DFT results

At the PET-OMAD-S (machine-learned potential) level, AuAg in P4/mmm (remark: without LO-TO splitting) shows a highest zone-center phonon of 158 cm⁻¹.
According to GGA-PBEsol, GeMgO<sub>2</sub> in R-3m (remark: without LO-TO splitting) has a highest zone-center phonon of 486 cm⁻¹.
Experimentally, SiO2 (rutile (stishovite), P42/mnm) at ambient pressure has a highest zone-centre phonon of 967 cm⁻¹ (Raman scattering). According to GGA-PBEsol, beta-cristobalite SiO2 in I-42d (at 8 GPa) (remark: without LO-TO splitting) has a highest zone-center phonon of 1043 cm⁻¹.
At the Stillinger-Weber (force field) level, HgSSe<sub>2</sub>Zn<sub>2</sub> in I-4m2 (remark: without LO-TO splitting) shows a highest zone-center phonon of 427 cm⁻¹.
According to PET-OMAD-S (machine-learned potential), Li2PtGa in F-43m (remark: without LO-TO splitting) has a highest zone-center phonon of 427 cm⁻¹.
At the PET-OMAD-S (machine-learned potential) level, ordered In<sub>0.25</sub>Al<sub>0.75</sub>P in P-4m2 (remark: without LO-TO splitting) shows a highest zone-center phonon of 448 cm⁻¹.
According to GGA-PBEsol, ordered Cd<sub>0.5</sub>Zn<sub>0.5</sub>S in P3m1 (remark: without LO-TO splitting) has a highest zone-center phonon of 325 cm⁻¹.
At the GGA-PBEsol level, Al<sub>2</sub>As<sub>3</sub>In in I-4m2 (remark: without LO-TO splitting) shows a highest zone-center phonon of 366 cm⁻¹.
At the r²SCAN level, HfNNb in P4/nmm (remark: without LO-TO splitting) shows a highest zone-center phonon of 527 cm⁻¹.
According to GGA-PBE, delta-titanium(II) hydride (remark: without LO-TO splitting) has a highest zone-center phonon of 1292 cm⁻¹.
According to SevenNet-l3i5 (machine-learned potential), ordered Mg<sub>0.5</sub>Zn<sub>0.5</sub>Se in P3m1 (remark: without LO-TO splitting) has a highest zone-center phonon of 276 cm⁻¹.
According to GGA-PBEsol, hexagonal niobium diboride (remark: without LO-TO splitting) has a highest zone-center phonon of 806 cm⁻¹.
According to SevenNet-0 (machine-learned potential), rock salt hafnium(III) nitride (+3% (001) biaxial strain) (remark: without LO-TO splitting) has a highest zone-center phonon of 376 cm⁻¹.
At the CHGNet 0.3.0+D3(BJ) (machine-learned potential) level, Mg<sub>2</sub>N<sub>2</sub>Sr in P-3m1 (remark: without LO-TO splitting) shows a highest zone-center phonon of 465 cm⁻¹.
At the GGA-PBEsol level, Al<sub>2</sub>LiPd in Fm-3m (remark: without LO-TO splitting) shows a highest zone-center phonon of 434 cm⁻¹.
At the GGA-PBEsol level, CdZnSe2 in P-4m2 (at 4 GPa) (remark: without LO-TO splitting) shows a highest zone-center phonon of 231 cm⁻¹.
According to GGA-PBEsol, TiTa2NbGe4 in I-4m2 (remark: without LO-TO splitting) has a highest zone-center phonon of 278 cm⁻¹.
At the GGA-PBEsol level, AlBP<sub>2</sub> in R3m (remark: without LO-TO splitting) shows a highest zone-center phonon of 707 cm⁻¹.
According to SevenNet-0 (machine-learned potential), fluorite-type lanthanum dihydride (+3% (001) biaxial strain) (remark: without LO-TO splitting) has a highest zone-center phonon of 701 cm⁻¹.
According to PET-OMAD-S (machine-learned potential), CoSiV in F-43m (remark: without LO-TO splitting) has a highest zone-center phonon of 366 cm⁻¹.
According to LDA, Heusler AlHfPd<sub>2</sub> in Fm-3m (under 16 GPa pressure) (remark: without LO-TO splitting) has a highest zone-center phonon of 284 cm⁻¹.
According to GGA-PBEsol, CSiTiW in Pmm2 (remark: without LO-TO splitting) has a highest zone-center phonon of 643 cm⁻¹.
At the PET-OMAD-S (machine-learned potential) level, C<sub>2</sub>HfTa in P-3m1 (remark: without LO-TO splitting) shows a highest zone-center phonon of 646 cm⁻¹.
According to GGA-PBEsol, ordered Ga<sub>0.5</sub>Al<sub>0.5</sub>N in P3m1 (remark: without LO-TO splitting) has a highest zone-center phonon of 767 cm⁻¹.